At the PBEsol level, La2PtCu (Amm2, No. 38) ((100) plane strained biaxially by -2.4%) shows an electronic density of states near the Fermi level (within about 0.2 eV) of 0.926 states/eV per atom, an average electron speed at the Fermi level of 3.650 10⁵ m/s, an E_strained − E_unstrained of 6.944 meV per atom and a mean in-plane stress σ_∥ (positive = tensile) of -1.899 GPa. At the optB88-vdW level, Cu2ThBr6 (P-31m, No. 162) shows an electron band mass of 0.39 m_0. According to r2SCAN+D3(BJ)-ATM, Na2H2ClF3 (Pm, No. 6) has a volume of 13.7 Å^3/atom. At the HSE06 level, α-SnS ((001) plane strained biaxially by -0.75%) shows a calculated smallest direct gap of 1.650 eV. Experiment gives unstrained SnS (alpha-SnS, orthorhombic Pnma) a smallest direct gap of 1.3 eV (single crystal, 300 K, spectroscopic ellipsometry). At the LDA level, Ta5Ru (Cmmm, No. 65) shows an electronic density of states near the Fermi level (within about 0.2 eV) of 0.795 states/eV per atom. According to HSE06, GaAl2P2As (P3m1, No. 156) (at p = 2 GPa) has a calculated smallest direct gap of 2.655 eV. According to HSE06, ScInN2 (Cm, No. 8) has a calculated band-gap energy of 2.55 eV. According to PBEsol+DMFT, MnHfN2 (P3m1) (on the lattice of ZnHfN2) has a largest paramagnetic-state d-shell local moment at long times of 4.593 μB and a largest instantaneous d-shell magnetic moment of 4.639 μB. According to r2SCAN, TiPdTe4 (P-3m1, No. 164) (remark: doubtful: the average over energy may be far from the value at the Fermi level itself, and can even change the other way) has an electronic density of states near the Fermi level (within about 0.2 eV) of 0.490 states/eV per atom. According to WC, Cs3Rb3Au2Br4 (C2/m, No. 12) (remark: doubtful: it includes the strain energy of another functional's geometry) has a formation energy per atom of -1.27 eV atom⁻¹. At the PET-MAD-S 1.6+D3(BJ) (machine-learned potential) level, SrLaYF8 (C2) shows a formation energy per atom of -4.44 eV atom⁻¹. At the PET-OMat-S (machine-learned potential) level, MnCoAl (P4/nmm, No. 129) shows a bulk modulus K of 175 GPa. At the PET-OMAD-S (machine-learned potential) level, delafossite AgAlO2 (R-3m, No. 166) shows a volume of 11.0 Å^3/atom. When AgAlO2 (P63/mmc) is measured, the volume is 11.09 Å³/atom (diffraction). According to PBEsol, TaNbAs4 (Cm, No. 8) (-1.5% uniaxial deformation along [001]) has a lowest q = 0 optical phonon frequency ν_opt (minus sign if imaginary) of 127.5 cm-1. At the PBE0-1/3 level, HgPbSe2 (Cm, No. 8) (at p = 4 GPa) shows a calculated smallest direct gap of 2.466 eV. According to HSE06, Ca2VO3 (Immm) (+0.8% uniaxial strain along [010]) has a highest Γ-point phonon frequency of the simulation cell of 510.3 cm-1, a maximum spin magnetic moment on a single atom of 2.410 μB, an E_strained − E_unstrained of 0.599 meV per atom and a uniaxial stress (tension positive) of 1.919 GPa. At the PBEsol level, RbLaIn2Cl6 (R3, No. 146) ((10-10) plane strained biaxially by -0.8%) shows an ε_s of 12.0. According to r2SCAN, NaGeAs (P3m1, No. 156) has a volume of 23.5 Å^3/atom. According to HISS, Ba2PbV6O18 (C222, No. 21) has a volume of 15.3 Å^3/atom. At the LAK level, Al2WO6 (P-31m) shows a formation energy per atom of -2.88 eV atom⁻¹. According to PBEsol0, NaAgLiSb (P63mc, No. 186) ((0001) plane strained biaxially by +1%) has a calculated band-gap energy of 1.06 eV. At the optB86b-vdW level, LaAlGe (I41md, No. 109) (remark: doubtful: it includes the strain energy of another functional's geometry) shows a formation energy per atom of -0.75 eV atom⁻¹. At the r2SCAN+rVV10 level, Sn3ZrSe8 (P-3m1, No. 164) shows an electron band mass of 0.53 m_0. According to HISS, Ag2CdSnS3Se (Cm, No. 8) has a lowest q = 0 optical phonon frequency ν_opt (minus sign if imaginary) of 42.24 cm-1.